First-principles data

| Formula | Space group | Case | Functional | Remark | Result | experiment |
|---|---|---|---|---|---|---|
| Zn6S3SeTe2 | P3m1, trigonal | - | DFT-LDA | - | theoretical electronic band gap 0.22 eV | - |
| Cu3ZnF8 | Cmmm | - | GGA-PBEsol | - | V/N 11.3 Å³ per atom | - |
| BiSbSTe2 | - | 2D sheet, -0.5% biaxial strain in its plane | revPBE | - | ionization potential 5.14 eV | - |
| Cd6S3Se2Te | Cm | -1% uniaxial strain along [001] | GGA-PBEsol | - | longest Se–neighbour distance in the first coordination sphere 2.653 Å; mean lateral strain ε_lat 0.381 % | - |
| CdTeMoO6 | - | 2D sheet, +3% uniaxial strain in its plane, at right angles to a shortest lattice vector, other dimensions held | r²SCAN | - | theoretical minimum direct band gap 3.697 eV | - |
| Ag5CuSn2 intermetallic | Pm, monoclinic | +2.4% biaxial strain in the (001) plane | PET-MAD-S 1.6 (machine-learned potential) | - | E_strain 5.260 meV per atom; average in-plane stress (tensile positive) 1.915 GPa | - |
| cobalt platinum nickel silicide (CoPt2NiSi4) | Pm, monoclinic | at 6 GPa | r²SCAN | - | a-axis length 5.235 Å; lattice constant b 3.419 Å; length of lattice vector c 5.809 Å; density ρ 9.903 g cm⁻³; nearest-neighbor distance averaged over all atoms 2.300 Å; minimum distance from Ni to its nearest neighbors 2.242 Å | - |
| Li2AuGa intermetallic | F-43m, cubic | - | GGA-PBEsol | - | V/N 14.7 Å³ per atom | volume 14.81 Å³/atom (diffraction) |
| zirconium molybdenum iron germanide (ZrMo3Fe3Ge6) | Cmm2, orthorhombic | +3.6% shear strain between [010] and [100] | revTPSS | not the ground state | net magnetization 0.56 μB per atom | - |
| strontium lead titanium oxide (Sr2PbTiO6) | P4/mmm, tetragonal | - | TPSS | - | m_h* (harmonic average over directions) 0.550 mₑ | - |
| titanium nickel silicide (Ti3NiSi4) | Pm, monoclinic | +0.75% uniaxial strain along [001] | MACE-MPA-0 (machine-learned potential) | - | V/N 14.0 Å³ per atom | - |
| CoAgAl2 intermetallic | P4/mmm, tetragonal | -3.6% biaxial strain in the (001) plane | DFT-LDA | - | density of states within about 0.2 eV of the Fermi energy 0.527 states/eV per atom; mean magnitude of the group velocity on the Fermi surface 4.402 10⁵ m/s; maximum local spin moment 0.000 Bohr magnetons; E_strain 15.42 meV per atom; average in-plane stress (tensile positive) -5.611 GPa | - |